Simulation summary

According to SOGGA, Cs2RbAsF6 (space group Fm-3m) (remark: without LO-TO splitting) has a highest Γ-point phonon frequency of 478 cm^-1.
According to rev-vdW-DF2, ScNbGe (space group P4/nmm) has an atomic volume of 19.0 Å³ per atom.
According to DFT-r2SCAN, hexagonal Hf₅TiS₆ (space group P-62m) has an atomic volume of 16.8 Å³ per atom.
Experiment gives unstrained BN (cubic, F-43m) a band gap of 6.0 eV (uncertainty 0.5 eV, X-ray emission spectra). According to PBEsol+D3, BN (space group F-43m) (+3% shear strain between [110] and [001]) has a calculated energy band gap of 4.26 eV.
According to r2SCAN+rVV10, monoclinic NiC₂N₂SeS (space group Cm) (+3% strain along the [010] axis, no transverse cell relaxation) has a wavenumber of the lowest-lying optical phonon at the Brillouin zone centre (negative if imaginary) of 109.6 cm^-1.
At the PET-OMAD-S (machine-learned potential) level, tetragonal YCu₂Si₂ (space group I4/mmm) shows an isotropic shear modulus μ (Hill approximation) of 70.78 GPa, a VRH Young's modulus of 176.4 GPa, a C11 of 206.8 GPa, a C12 of 51.99 GPa, a C13 of 78.78 GPa and a C33 of 214.3 GPa.
According to HISS+SOC, trigonal Ti₃AlC₂N₂ (space group P3m1) has a calculated energy band gap of 0.00 eV.
According to DFT-PBEsol, tetragonal PtAg₂In (space group I-4m2) (remark: doubtful: it relaxed to a cell whose proportions differ from the given one's by over 8%) has a ρ0λ averaged over transport directions of 9.252 10⁻¹⁶ Ω m², a (ρλ)_ab of 10.14 10⁻¹⁶ Ω m², a product of resistivity and electron mean free path along the c direction of 7.870 10⁻¹⁶ Ω m², a Poisson's ratio (Hill) of 0.393, a polycrystalline P-wave velocity of 3.813 km/s and an aggregate shear-wave velocity VS of 1.600 km/s.
At the r2SCAN+D3(BJ) level, orthorhombic SrO₄Br₂ (space group Ccce) shows an atomic volume of 16.9 Å³ per atom.
At the DFT-HSE06 level, orthorhombic In₂Ga₃P₃S₃ (space group Pmm2) shows an electron band mass of 0.18 m₀.
According to DFT-r2SCAN, cubic CaPdBi (space group F-43m) has a bulk modulus B0 of 63 GPa.
At the DFT-PBEsol level, orthorhombic NaCa₂TaO₅ (space group Immm) shows a formation energy from the elements of -2.80 eV atom⁻¹.
According to mTASK, cubic NiCu (space group Pm-3m) has a mean density of states in a window of roughly ±0.2 eV centred on EF of 1.331 states/eV per atom, an avg. Fermi velocity vF of 2.159 10⁵ m/s, a spin polarization near the Fermi level of -82.73 % and a maximum local spin moment of 0.414 μ_B.
According to DFT (LDA), CsYCdI6 (space group P312) has an electron band mass of 0.56 m₀.
According to SG4, hexagonal Zn₃SiAl (space group P6₃mc) (remark: doubtful: the k-mesh, or the interpolation on it, may be too coarse) has a mean density of states in a window of roughly ±0.2 eV centred on EF of 0.256 states/eV per atom.
At the MS0 level, PtCuAl4 (space group R-3m) shows an atomic volume of 16.4 Å³ per atom.
According to DFT-r2SCAN, monoclinic Ag₂CuZn (space group C2/m) has a mean density of states in a window of roughly ±0.2 eV centred on EF of 0.249 states/eV per atom and an avg. Fermi velocity vF of 11.84 10⁵ m/s.
At the PBEsol+SOC level, Fr2MoAgBr6 (space group Fm-3m) shows a maximum local spin moment of 2.510 μ_B and a largest orbital moment magnitude on any atom of 0.044 μ_B.
According to PET-OMat-S (machine-learned potential), cubic MoFe₂Al (space group Fm-3m) (remark: not the ground state; without LO-TO splitting) has a highest Γ-point phonon frequency of 338 cm^-1.
At the MACE-MPA-0 (machine-learned potential) level, YPdGe2 (space group R-3m) shows a C44 of 51.99 GPa, a Poisson's ratio (Hill) of 0.368, a polycrystalline P-wave velocity of 4.483 km/s, an aggregate shear-wave velocity VS of 2.050 km/s and a ΘD (elastic) of 256.0 K.
According to DFT (LDA), monoclinic ordered Mg₀.₂₅Zn₀.₇₅Se₀.₅Te₀.₅ (space group Cm) has a formation energy from the elements of -0.54 eV atom⁻¹.
According to rev-vdW-DF2, cubic Rh₃Sn (space group Pm-3m) (remark: doubtful: it includes the strain energy of another functional's geometry) has a formation energy from the elements of -0.06 eV atom⁻¹.
At the rVV10 level, hexagonal W₃Se₂Te₄ (space group P-6m2) (remark: without LO-TO splitting) shows a highest Γ-point phonon frequency of 272 cm^-1.
At the DFT-PBEsol level, trigonal RbNaHgF₆ (space group P312) (remark: doubtful: a missing or small moment may come from starting with too little spin, or none) shows a wavenumber of the lowest-lying optical phonon at the Brillouin zone centre (negative if imaginary) of 45.21 cm^-1.
At the PET-MAD-S 1.6 (machine-learned potential) level, tetragonal HfTa₂Mo₃C₆ (space group P4/mmm) shows a C44 of 80.52 GPa, a Poisson's ratio (Hill) of 0.305, a polycrystalline P-wave velocity of 6.244 km/s, an aggregate shear-wave velocity VS of 3.308 km/s and a ΘD (elastic) of 496.9 K.
At the DFT-r2SCAN level, orthorhombic InGa₅P₆ (space group Pmm2) shows a wavenumber of the lowest-lying optical phonon at the Brillouin zone centre (negative if imaginary) of 65.39 cm^-1, an orientation-averaged phonon thermal conductivity at 300 K of 47.27 W/m·K and a mean phonon thermal conductivity κph at 300 K, excluding phonon-isotope scattering of 49.45 W/m·K.
At the TPSSh level, tetragonal K₂TeBr₄I₂ (space group I4/m) shows a calculated lowest direct band-gap energy E_dir of 2.733 eV.
According to DFT-r2SCAN, trigonal MnCdZnO₃ (space group P-3m1) (at the lattice parameters of MgCdZnO₃) has a wavenumber of the lowest-lying optical phonon at the Brillouin zone centre (negative if imaginary) of 58.02 cm^-1.
Experiment gives unstrained GeO2 (rutile-type, P42/mnm) a highest zone-centre phonon of 873 cm⁻¹ (300 K, micro-Raman spectroscopy). At the DFT-r2SCAN level, α-PbO2-type GeO2 (space group Pbcn) (+1.5% shear strain between [010] and [100]) (remark: without LO-TO splitting) shows a highest Γ-point phonon frequency of 822 cm^-1.
At the DFT-PBEsol level, tetragonal Sc₂MnAuC (space group P4/mmm) (remark: not the ground state; doubtful: the cells may be in different spin or electronic states, so their differences needn't come from the stated change; without LO-TO splitting) shows a highest Γ-point phonon frequency of 769 cm^-1.
Measurements on BaO2 (I4/mmm) find a volume of 16.52 Å³/atom (diffraction). At the PET-MAD-S 1.6 (machine-learned potential) level, tetragonal BaO₂ shows an atomic volume of 16.5 Å³ per atom.
According to DFT-HSE06, rhombohedral AlBiSbInO₆ (space group R3) (under 2 GPa pressure) has a calculated lowest direct band-gap energy E_dir of 4.335 eV.